1. Ni3AgCuGa3 [Pmm2]: TM (remark: doubtful: the cell isn't fully relaxed) cell volume per atom 12.8 Å3/atom
2. CaCu4In [F-43m], at 2 GPa: r2SCAN cell volume per atom 15.2 Å3/atom
3. RuZn4Cd2 [I4/mmm]: PBEsol cell volume per atom 16.5 Å3/atom
4. ordered Hf0.25Ti0.75O2 [C222]: PBEsol cell volume per atom 12.0 Å3/atom
5. Ge6SSe3Te2 [P3m1], +2% biaxial strain in the (0001) plane: HSE06 cell volume per atom 24.5 Å3/atom
6. RaAgSF [P4/nmm]: PBEsol cell volume per atom 21.4 Å3/atom
7. Au3SO4F [P-43m]: r2SCAN cell volume per atom 14.3 Å3/atom
8. MnNi5Fe2 [I4/mmm]: MACE-MPA-0 (machine-learned potential) cell volume per atom 11.5 Å3/atom
9. La2BiAs [P4/mmm]: HSE06 cell volume per atom 32.9 Å3/atom
10. AgZnSeH [R-3m]: HSE06 cell volume per atom 17.3 Å3/atom
11. La2CoGa8 [P4/mmm]: r2SCAN cell volume per atom 19.7 Å3/atom
12. ordered Al0.8In0.2P0.4Sb0.6 [Imm2], uniaxial [001] strain of +1.5%: MACE-MPA-0 (machine-learned potential) cell volume per atom 26.9 Å3/atom
13. C40 CrSi2 [P6222], +0.75% biaxial strain in the (0001) plane: WC cell volume per atom 11.8 Å3/atom [experiment: unstrained CrSi2 (P6422): volume = 12.02 Å³/atom (diffraction)]
14. Na6Fe2O5 [Cm]: r2SCAN cell volume per atom 14.7 Å3/atom
15. cubic perovskite strontium titanium trioxide: LDA cell volume per atom 11.5 Å3/atom [experiment: volume = 11.91 Å³/atom (diffraction)]
16. SrSn2Se3 [Immm], -1.2% uniaxial strain along [010]: PET-OMAD-S (machine-learned potential) cell volume per atom 27.5 Å3/atom
17. Sc3AsSeS [Imm2], biaxial ε_∥ = -1.5%, (001) plane: MS-B86bl cell volume per atom 19.5 Å3/atom
18. Bi3SbSTe5 [R3m]: r2SCAN+D3(BJ) cell volume per atom 32.7 Å3/atom
19. HfSiC2 [P6_3mc]: SCAN cell volume per atom 13.0 Å3/atom
20. InAl5As3P3 [P3m1], under 3 GPa: r2SCAN50 cell volume per atom 21.2 Å3/atom
21. C6H5I2N [P212121], +2% biaxial strain in the (010) plane: rVV10 cell volume per atom 14.3 Å3/atom [experiment: unstrained C6H5I2N (P212121): volume = 14.58 Å³/atom (200 K, diffraction)]
22. monoclinic tetrabromomethane: rev-vdW-DF2 cell volume per atom 29.9 Å3/atom [experiment: volume = 31.88 Å³/atom (diffraction)]
23. SmPt2Zn2 [P4/mmm]: SevenNet-0 (machine-learned potential) (remark: doubtful: it relaxed to a cell whose proportions differ from the given one's by over 8%) cell volume per atom 19.1 Å3/atom
24. Co5Al6 [Immm], +1.6% uniaxial strain along [100]: MEAM (force field) cell volume per atom 12.6 Å3/atom
25. BaFe2As4O14 [C2/c]: PBEsol (remark: not the ground state) cell volume per atom 13.6 Å3/atom
26. ScPd2Cd [Fm-3m]: SevenNet-l3i5 (machine-learned potential) cell volume per atom 17.8 Å3/atom
27. ZrFeNi6 [P4/mmm]: r2SCAN+rVV10 cell volume per atom 11.7 Å3/atom
28. ordered ZnGa0.5Al0.5 [C2/m], biaxial ε_∥ = -2.4%, (001) plane: PET-MAD-S 1.6 (machine-learned potential) cell volume per atom 15.2 Å3/atom
29. InAl2As3 [Imm2]: LDA cell volume per atom 23.9 Å3/atom
30. C4Br4S3 [P-1]: PET-MAD-S 1.6+D3(BJ) (machine-learned potential) cell volume per atom 22.8 Å3/atom
31. Mo3Al2 [P4/mbm]: PBEsol cell volume per atom 15.0 Å3/atom
32. C6H14O5 [C2], under 1.5 GPa: PET-OMat-S+D3(BJ) (machine-learned potential) cell volume per atom 7.0 Å3/atom [experiment: C6H14O5 (C2) at ambient pressure: volume = 7.92 Å³/atom (296 K, diffraction)]